DFT results

Task: estimate the r2SCAN+rVV10 result for lanarkite-type MoO5Pb2.
Answer: enthalpy of formation -1.81 eV per atom
In the lab, it shows a formation enthalpy of -1274 kJ/mol (298.15 K, solution calorimetry).

Q: What does HSE06 hybrid DFT give for LiBi2SbO6 (space group P2/c)?
A: The enthalpy of formation is -1.34 eV per atom.

Task: estimate the r2SCANh result for cubic Be3H12La2 (space group Im-3m).
Answer: enthalpy of formation -0.25 eV per atom

Task: estimate the r2SCAN+U result for MnMoO3F3 (space group P1).
Answer: enthalpy of formation -2.34 eV per atom

Task: estimate the r2SCAN meta-GGA result for NaMgAlF6 (space group R3).
Answer: enthalpy of formation -3.68 eV per atom

Q: What does r2SCAN+rVV10 give for cubic GePtTe (space group P2_13)?
A: The enthalpy of formation is -0.48 eV per atom.

Q: What does r2SCAN meta-GGA give for orthorhombic AuF5Na2 (space group Immm)?
A: The enthalpy of formation is -2.09 eV per atom.

Task: estimate the r2SCAN meta-GGA result for triclinic B4Ba3O17Si4 (space group P1).
Answer: enthalpy of formation -3.02 eV per atom

Q: What does r2SCAN meta-GGA give for La5Tl3 (space group I4/mcm)?
A: The enthalpy of formation is -0.48 eV per atom.

Q: What does r2SCAN+U give for triclinic FeMgMo2O8 (space group P1)?
A: The enthalpy of formation is -2.09 eV per atom.

Q: What does r2SCAN+rVV10 give for orthorhombic HgO2Tl2 (space group C222_1)?
A: The enthalpy of formation is -0.62 eV per atom.

Task: estimate the r2SCAN meta-GGA result for rhombohedral GaIn2MnO6 (space group R3m).
Answer: enthalpy of formation -1.95 eV per atom